[SOGGA] MgZnLa₂Ge₂ [Immm]: formation energy per atom = -0.63 eV/atom
[r2SCAN+SOC] Pd₃Cu₂In₂ [R3̄m], +1% (0001) biaxial strain: density of states within about 0.2 eV of the Fermi energy = 0.346 states/eV per atom
[HSE06+D3(BJ)] Zr₂SnSSe₅ [Cm]: calculated electronic band gap = 0.60 eV
[hybrid DFT (HSE06)] IrS2 [P42/mnm]: density of states within about 0.2 eV of the Fermi energy = 0.732 states/eV per atom
[rev-vdW-DF2] CrFCl₂ [Immm], +2% (001) biaxial strain, out-of-plane dimension fixed: magnetic moment = 0.75 μ_B/atom
[v2-sregTM] Pt2Ge3Se5 [R-3m], at 12 GPa (remark: doubtful): density of states within about 0.2 eV of the Fermi energy = 0.387 states/eV per atom
[DFT (r2SCAN)] Mg₃SnSeTe₃ [R3m]: calculated electronic band gap = 0.55 eV
[DFT (r2SCAN)] ScFeSb [P6₃mc]: calculated electronic band gap = 0.00 eV
[DFT (r2SCAN)] Sn₂Pb₂GeSTe₄ [Imm2], -1% (001) biaxial strain (remark: doubtful): conduction-band effective mass = 0.17 m_0
[rev-vdW-DF2] AuS₂Cl [C222₁], +1% [100] uniaxial strain, lateral dimensions fixed: conduction-band effective mass = 0.49 m_0
[DFT-LDA] IrCu2Al4 [Cmmm]: calculated electronic band gap = 0.00 eV
[MGGAC] Sr₂GeO₂Te₂ [C2/m], under 6 GPa: conduction-band effective mass = 1.59 m_0
[hybrid DFT (HSE06)] ScSb3Se6 [R3m], R3m order with 17% unlike pairs: calculated electronic band gap = 0.74 eV
[PET-OMat-S (machine-learned potential)] La2NiAl4Ge2 [I4/mmm]: polycrystalline shear modulus in the Voigt-Reuss-Hill approximation = 50.93 GPa, Hill Young's modulus EH = 123.5 GPa, elastic stiffness constant C11 = 134.0 GPa, elastic stiffness constant C12 = 44.37 GPa, elastic stiffness constant C13 = 32.69 GPa, elastic stiffness constant C33 = 157.9 GPa
[rVV10] C₃H₇PO₂ [P1̄], under 2 GPa: orientationally averaged effective hole mass (harmonic average) = 1.865 m_0
[SCAN] Sc₃S₄ [Cmmm]: density of states within about 0.2 eV of the Fermi energy = 0.268 states/eV per atom
[r2SCAN+D3(BJ)] C₁₀H₆Ga₂F₄N₄ [C2/m], +1.5% [001] uniaxial strain: lattice parameter a = 10.45 angstrom, length of lattice vector b = 9.313 angstrom, lattice parameter c = 6.319 angstrom, crystal density = 2.162 g/cm³, mean nearest-neighbor separation = 1.308 angstrom, shortest F–X distance (X in the first shell) = 1.761 angstrom
[DFT (PBEsol)] FeNi₉Li₂ [P4/mmm], keeping the FeNi₉Cu₂ lattice: R at 589 nm = 71.20 %, refractive index at a wavelength of 589 nm = 2.195, imaginary part of the refractive index at 589 nm = 4.503, refractive index at a wavelength of 193 nm = 0.911, imaginary part of the refractive index at 193 nm = 1.870
[rev-vdW-DF2] CO₂ [Pbcn], under 1 GPa: mean atomic volume = 13.3 Å3/atom [experiment: CO2 (Pa-3) at ambient pressure: volume 14.82 Å³/atom (150 K, diffraction)]
[hybrid DFT (HSE06)] SrCa₃MgIn₃ [R3̄m], R3̄m-ordered, unlike-pair fraction 25%: calculated electronic band gap = 0.00 eV
[DFT (r2SCAN)] CrMn₂AuN [P4/mmm]: calculated electronic band gap = 0.00 eV
[DFT (PBEsol)] CoIn₄Cu₅ [P3m1] (remark: doubtful): spin polarization near EF = -32.83 %
[PET-OMat-S (machine-learned potential)] MgHg₅Se₂Te₄ [P3m1]: B0 = 35 GPa
[rMS-RPBEl] MoZrTi₂O₈ [P422], under 1.5 GPa: highest spin magnetic moment among all atomic sites = 1.648 Bohr magnetons